crystal & symmetry & theory & cell volume per atom [Å3/atom] & experiment \\
\hline
C10H12O3N2 & P1, triclinic & r2SCAN+rVV10 & 9.8 & volume 10.47 Å³/atom (298 K, diffraction) \\
Cs2La2Te3S & P3m1, trigonal & r2SCAN+rVV10 & 39.8 & - \\
ZnPSeS2 & C2/m & r2SCAN+rVV10 & 21.0 & - \\
K4MnNp3O12 & Im-3m, cubic & r2SCAN+U & 15.0 & - \\